Calculated properties

Compound  Space group  System  Theory  Remark  Work function [eV]  measured
CdAl2  -  (100) thin film, ~7 Å thick ({110} of the parent cubic lattice), outermost Cd replaced by Li  GGA-PBE  -  3.7  -
SnGeH  -  nanosheet, Br substituted for the outermost H atoms  GGA-PBE  -  5.7  -
NbSSe  -  nanosheet  GGA-PBE  doubtful  5.9  -
NiAgAl2  C2/m, no. 12  (010) face, thickness t = 8.5 Å  vdW-DF  -  4.1  -
ordered NiGe0.5Si0.5  Pmc2_1, no. 26  (010) face, thickness t = 16.9 Å  GGA-PBEsol  -  4.4  -
PtNiSi2  Pmn2_1, no. 31  (010) face, thickness t = 16.2 Å  DFT-LDA  -  5.0  -
ZrMoTe8  P422, no. 89  (100) face, thickness t = 12.9 Å  vdW-DF-C09  -  4.9  -
nickel monoaluminide  R-3m, no. 166  (11-20) face, thickness t = 5.4 Å  GGA-PBEsol  -  4.4  NiAl (CsCl structure (B2), Pm-3m): work function = 4.81 eV ((110) face, photoemission low-energy cutoff)
HfNbCN  P3m1, no. 156  (11-20) face, thickness t = 4.6 Å  GGA-PBEsol  -  3.9  -
TaW  Cmmm  (010) surface, 13.9 Å film  GGA-PBE  -  4.8  -
InGaSe2  -  neutral Ga vacancy in a sheet, 48-atom cell  GGA-PBEsol  -  5.5  -
ordered Hf0.5Zr0.5SeTe  Pm, no. 6  nanosheet, 2-layer-thick film  GGA-PBE  doubtful  4.4  -